When Si [I41/a] is calculated with HSE06, the calculated band gap E<sub>g</sub> is 0.1 eV. Experiment gives Si (crystalline, Fd-3m) a band gap of 1.1 eV. We ran HSE06+D3 on NbI<sub>2</sub>Br<sub>3</sub> [Pmmn, No. 59] and found that its atomic volume is 38 Å^3/atom. We ran r2SCAN on GeO2 [I-43m] and found that its atomic volume is 20 Å^3/atom. Experimentally, GeO2 (P42/mnm) has a volume of 9.26 Å³/atom (diffraction). We ran r2SCAN+U+rVV10 on CsNiMoCl<sub>6</sub> [P-6m2, No. 187] and found that its volumetric mass density is 3.11 g/cm3 and its decomposition energy (negative if stable) is 61 meV per atom. We ran r2SCAN on MnCo2PdN [P4/mmm] and found that its atomic volume is 11 Å^3/atom. When rutile FeF<sub>2</sub> is calculated with r2SCAN+U+rVV10, the volumetric mass density is 4.29 g/cm3 and the decomposition energy (negative if stable) is -194 meV per atom. When FeF2 (P42/mnm) is measured, the density is 4.28 g/cm³ (rutile). When NaNO<sub>3</sub> [P-1, No. 2] (start: r²SCAN) is calculated with G0W0@r2SCAN, the minimum direct G0W0 band gap (r2SCAN starting point) is 8.09 eV and the E<sub>g</sub>,dir − E<sub>g</sub> (G0W0 on r2SCAN) is 0.16 eV. We ran r2SCAN on infinite-layer BaCuO<sub>2</sub> and found that its largest local moment is 0.44 μB, its magnetisation μ<sub>0M</sub> is 0.00 T, its absolute spin polarisation at the Fermi level is 0.0 % and its energy advantage of parallel spin alignment over the best alternative arrangement is -20 meV per magnetic atom. When RbLuSe<sub>2</sub> [R-3m, No. 166] is calculated with G0W0@r2SCAN, the minimum direct G0W0 band gap (r2SCAN starting point) is 4.33 eV and the E<sub>g</sub>,dir − E<sub>g</sub> (G0W0 on r2SCAN) is 0.78 eV. When MnCuAs [Pnma, No. 62] is calculated with r2SCAN, the formation energy from the elements is -0.2 eV/atom. We ran r2SCAN on Sm<sub>4</sub>Fe<sub>3</sub>PdO<sub>12</sub> [P2<sub>1</sub>/c, No. 14] and found that its maximum altermagnetic spin splitting is 0.45 eV, its mean altermagnetic band splitting is 0.157 eV and its stabilization energy of the best altermagnetic state over the best non-altermagnetic state is 15.1 meV per magnetic atom. When Sr<sub>2</sub>C<sub>3</sub>ON<sub>4</sub>(CO<sub>3</sub>) [P1, No. 1] is calculated with r2SCAN+rVV10, the formation energy from the elements is -1.3 eV/atom. We ran r2SCAN on Cs<sub>4</sub>Ni<sub>3</sub>AlO<sub>8</sub> [P-4, No. 81] and found that its atomic volume is 17 Å^3/atom. When La<sub>2</sub>MgZrO<sub>6</sub> [R-3, No. 148] is calculated with r2SCAN, the volumetric mass density is 6.16 g/cm3, the decomposition energy (negative if stable) is 24 meV per atom and the cohesive energy E<sub>c</sub> is 6.81 eV/atom. When Co<sub>3</sub>Ga<sub>2</sub>Ge<sub>2</sub> [Pn-3m, No. 224] is calculated with the learned potential PET-OMATPES, at its own relaxed structure and not DFT's, the volume V after geometry optimisation with a machine-learned force field is 13.09 Å^3/atom, the formation energy ΔE<sub>f</sub> with structures relaxed and evaluated by a machine-learned interatomic potential is -0.036 eV/atom and the MLIP energy above competing phases (MLIP-relaxed structures) is 125 meV per atom. We ran r2SCAN on AgMg<sub>3</sub>InS<sub>5</sub> [C2/m, No. 12] and found that its formation energy from the elements is -1.2 eV/atom. We ran r2SCAN on Y<sub>3</sub>Hg<sub>2</sub>Ga<sub>4</sub> [P-62m, No. 189] and found that its volumetric mass density is 8.10 g/cm3, its decomposition energy (negative if stable) is 48 meV per atom, its cohesive energy E<sub>c</sub> is 3.37 eV/atom and its total density of states (TDOS) at E<sub>F</sub> is 0.47 per eV per atom. When perovskite LaTiO<sub>3</sub> [Pnma, No. 62] is calculated with r2SCAN, the shear modulus G is 74 GPa and the Young's modulus (Y) is 194 GPa. When NaEuPO4 [Ama2] is calculated with r2SCAN, the volumetric mass density is 4.80 g/cm3, the decomposition energy (negative if stable) is 35 meV per atom and the cohesive energy E<sub>c</sub> is 5.37 eV/atom. When Mg<sub>2</sub>IrPt<sub>2</sub>Al [P4mm, No. 99] is calculated with r2SCAN, the incompressibility is 160 GPa. We ran r2SCAN+rVV10 on ZrCl<sub>3</sub> [P6<sub>3</sub>22, No. 182] and found that its formation energy from the elements is -2.0 eV/atom. As measured, ZrCl3 (ZrI3 type) has a formation enthalpy of -710 kJ/mol. We ran r2SCAN+rVV10 on SrAs<sub>2</sub>O<sub>6</sub> [P-31m, No. 162] and found that its net spin moment is 0.0 Bohr magnetons per atom. When K2ThI6 [P-31m] is calculated with HSE06, the calculated band gap E<sub>g</sub> is 4.3 eV. We ran PBE on GdScS<sub>3</sub> [Pnma, No. 62] and found that its incompressibility is 73 GPa.